Simulation summary

crystal, symmetry, case, functional, remark, result, expt.
monoclinic Hf2TiN3 (hafnium titanium nitride), "C2/m, monoclinic", -2% axial strain in the [001] direction, WC, -, electronic DOS in a window of about ±0.4 eV centered on the Fermi energy 0.335 states/eV per atom; ΔE vs. the undeformed cell 5.430 meV per atom; σ_uniaxial (tensile > 0) -8.230 GPa, -
Ti3C2Si MAX phase, -, -, DFT (PBEsol), -, electronic DOS in a window of about ±0.4 eV centered on the Fermi energy 0.303 states/eV per atom, -
ferberite (FeWO4), "P2/c, monoclinic", "ε = +1.6% along [001], all other strain components zero", DFT (PBE), -, electronic DOS in a window of about ±0.4 eV centered on the Fermi energy 0.459 states/eV per atom; spin polarisation near the Fermi level -99.82 %; largest atomic spin magnetic moment 3.579 μ_B; ΔE vs. the undeformed cell 2.093 meV per atom; σ_uniaxial (tensile > 0) 4.144 GPa, "unstrained FeWO4 (P2/c): ordered moment = 4.75 μB (for Fe, 30 K, neutron powder diffraction)"
monoclinic Ta2WC3 (tantalum tungsten carbide), "C2/m, monoclinic", -, DFT-LDA, -, electronic DOS in a window of about ±0.4 eV centered on the Fermi energy 0.363 states/eV per atom, -
rhombohedral intermetallic TaAl5, "R-3c, rhombohedral", +2.25% axial strain in the [0001] direction, DFT-LDA, -, electronic DOS in a window of about ±0.4 eV centered on the Fermi energy 0.300 states/eV per atom; σ_uniaxial (tensile > 0) 5.169 GPa, -
orthorhombic intermetallic PdNi6AgIn4, "Pmm2, orthorhombic", +2.25% equibiaxial strain in (001), DFT (PBEsol), -, electronic DOS in a window of about ±0.4 eV centered on the Fermi energy 0.791 states/eV per atom, -
monoclinic PtCrO2 (platinum chromium oxide), "C2/m, monoclinic", +2.4% axial strain in the [001] direction, DFT-LDA, -, electronic DOS in a window of about ±0.4 eV centered on the Fermi energy 0.251 states/eV per atom; largest atomic spin magnetic moment 2.353 μ_B, -
trigonal Ta2NbP3 (tantalum niobium phosphide), "P3m1, trigonal", -, LAK, -, electronic DOS in a window of about ±0.4 eV centered on the Fermi energy 0.583 states/eV per atom, -
orthorhombic TiRuIr2O8 (titanium ruthenium iridium oxide), "Cmm2, orthorhombic", -0.8% axial strain in the [010] direction, DFT (PBEsol), -, electronic DOS in a window of about ±0.4 eV centered on the Fermi energy 0.484 states/eV per atom, -
CuAl2-type CrSb2, -, NSP calculation, AM05, -, electronic DOS in a window of about ±0.4 eV centered on the Fermi energy 1.099 states/eV per atom, -
hexagonal intermetallic Ru11Ni, "P-6m2, hexagonal", -, DFT-LDA, -, electronic DOS in a window of about ±0.4 eV centered on the Fermi energy 0.918 states/eV per atom, -
orthorhombic intermetallic Fe7Pt8Co, "Cmmm, orthorhombic", -, DFT (PBEsol), -, electronic DOS in a window of about ±0.4 eV centered on the Fermi energy 0.834 states/eV per atom; spin polarisation near the Fermi level -36.67 %; largest atomic spin magnetic moment 2.880 μ_B, -
monoclinic RuNiSi4 (ruthenium nickel silicide), "C2/m, monoclinic", -, DFT (PBE), -, electronic DOS in a window of about ±0.4 eV centered on the Fermi energy 0.275 states/eV per atom, -
rhombohedral intermetallic Y3Pd4, "R-3, rhombohedral", -, DFT-LDA, -, electronic DOS in a window of about ±0.4 eV centered on the Fermi energy 0.512 states/eV per atom, -
InSb5Al2N8, I-4m2, -, DFT (PBEsol), -, electronic DOS in a window of about ±0.4 eV centered on the Fermi energy 0.432 states/eV per atom, -
cubic Hf3NbO8 (hafnium niobium oxide), "Pm-3m, cubic", P = 4.5 GPa, TPSS, "doubtful: the average over energy may be far from the value at the Fermi level itself, and can even change the other way", electronic DOS in a window of about ±0.4 eV centered on the Fermi energy 0.326 states/eV per atom, -